Within PBEsol, chalcopyrite MgSiP2 [I-42d] is found to have a volume of 20.7 A^3/atom. In experiments on it, the volume is 20.65 Å³/atom (diffraction). orthorhombic AlRu₄Nb₃ [Cmmm] was studied in SOGGA, where its volume equals 14.7 A^3/atom.